Within LDA, MgZnO₂ (space group Cmmm) (at 1.5 GPa) is found to have an atomic volume of 12 Å3/atom.
CuBiIn₄ (space group P4/mmm) was studied in HSE06, where its atomic volume equals 27 Å3/atom.
Within HSE06, Ag₂SnCdCl₆ (space group R3) is found to have an atomic volume of 26 Å3/atom.
MgSr₂Zn (space group Fm3̄m) was studied in HSE06, where its atomic volume equals 34 Å3/atom.
scandium monogermanide (ScGe) (space group P2₁/m) was studied in HSE12, where its atomic volume equals 19 Å3/atom.
Within vdW-DF2, MgZn₃O₄ (space group P4̄m2) is found to have an atomic volume of 13 Å3/atom.
Within r²SCAN, Cu₂HgO₃ (space group R3̄m) is found to have an atomic volume of 12 Å3/atom.
Al₂Cu (space group C2/m) was studied in PET-OMat-S (machine-learned potential), where its atomic volume equals 15 Å3/atom. Experiment gives Al2Cu (I4/mcm) a volume of 14.96 Å³/atom (diffraction).
Within PBEsol, WGaS4 (space group C2/m) is found to have an atomic volume of 18 Å3/atom.
TiRh₅ (space group Cmmm) (-1% uniaxial strain along [001]) was studied in r²SCAN, where its atomic volume equals 14 Å3/atom.
Within HSE06, NbPdSi (space group P6₃/mmc) is found to have an atomic volume of 15 Å3/atom.
Within SOGGA, CaPtCu₂ (space group R3m) is found to have an atomic volume of 18 Å3/atom.
Within PET-OMat-S+D3(BJ) (machine-learned potential), SiBiSe₃ (space group P3̄1m) is found to have an atomic volume of 27 Å3/atom.
Y2Rh4AlGa3 (space group Amm2) was studied in r²SCAN, where its atomic volume equals 18 Å3/atom.
Within BLYP, Ca2H3Br (space group P-3m1) is found to have an atomic volume of 16 Å3/atom.
CdHgSeTe (space group R3m) (+2% biaxial strain in the (0001) plane) was studied in HSE06, where its atomic volume equals 33 Å3/atom.